DFT results

## orthorhombic NiPtCo₂ in Amm2, ε_biax = -4.5% in the (100) plane
SevenNet-l3i5 (machine-learned potential) results
volume: 11.4 Å³ per atom

## trigonal Mg₃S₂Te in P3̄m1
optPBE-vdW results
volume: 20.7 Å³ per atom

## P in Fmmm, at 3 GPa
PBEsol+D3(BJ) results
remark: doubtful
volume: 13.7 Å³ per atom
experimental value: P (Cmce) at ambient pressure: volume = 19.03 Å³/atom (293 K, diffraction)

## orthorhombic Bi₃NaCs in Fmmm
DFT-PBEsol results
volume: 40.8 Å³ per atom

## rhombohedral Cu₃K₂RbP₂ in R3̄m, under uniaxial strain of +1.5% in the [112̄0] direction
DFT-HSE06 results
volume: 24.6 Å³ per atom

## orthorhombic AgF₂ in Cmce, ε_biax = +0.5% in the (010) plane
r²SCAN+D3(BJ) results
volume: 13.9 Å³ per atom
experimental value: unstrained AgF2 (Pbca): volume = 13.59 Å³/atom (diffraction)

## monoclinic NiPtRu₄ in Pm
DFT-PBEsol results
volume: 13.2 Å³ per atom

## monoclinic Al₅InP₂Sb₄ in Cm
DFT-PBEsol results
volume: 26.9 Å³ per atom

## orthorhombic PtIr₇ in Fmm2, under uniaxial strain of +3% in the [001] direction
PET-OMAD-S (machine-learned potential) results
volume: 14.4 Å³ per atom

## monoclinic CsHTe in P2₁/m
DFT-PBEsol results
volume: 37.6 Å³ per atom

## rhombohedral CuK₅As₂ in R3̄m
DFT-HSE06 results
volume: 31.4 Å³ per atom
experimental value: CuK5As2 (P63/mmc): volume = 29.38 Å³/atom (diffraction)

## tetragonal Hg₂Os₂LaC in P4/mmm
r²SCAN+SOC results
volume: 18.2 Å³ per atom

## monoclinic GaZnSiN₃ in Cc
DFT-PBEsol results
volume: 10.6 Å³ per atom

## monoclinic In₄Ag₂Au in C2/m
DFT-r2SCAN results
volume: 22.4 Å³ per atom

## monoclinic MoHf₄ in C2/m
DFT-PBEsol results
volume: 20.1 Å³ per atom

## Hf3Sn2Se7Te3 in P3m1
r²SCAN+D3(BJ) results
volume: 27.3 Å³ per atom

## tetragonal Hf₂Mn₂CSi₂ in I4/mmm, non-spin-polarized
DFT-PBEsol results
volume: 13.3 Å³ per atom

## trigonal Nb₂SrBa₃O₉ in P3̄m1, under uniaxial strain of +1.2% in the [112̄0] direction
DFT-r2SCAN results
volume: 15.7 Å³ per atom
experimental value: unstrained Nb2SrBa3O9 (P63/mmc): volume = 16.33 Å³/atom (diffraction)

## rhombohedral Bi₂Sn₂Ca in R3̄m
DFT-r2SCAN results
volume: 32.6 Å³ per atom

## SrP6 in Fddd
DFT-PBEsol results
volume: 19.7 Å³ per atom

## tetragonal Ti₂LaBaN₅ in P4/mmm
DFT-PBEsol results
volume: 13.9 Å³ per atom

## Y2FeCoGe4 in C2
PET-OMAD-S (machine-learned potential) results
volume: 17.3 Å³ per atom

## monoclinic NbTaLa₂O₈ in C2, ε_biax = -1.6% in the (100) plane
DFT-PBEsol results
volume: 13.3 Å³ per atom

## stannite ZnCu₂SiTe₄ in I4̄2m
DFT (LDA) results
volume: 25.5 Å³ per atom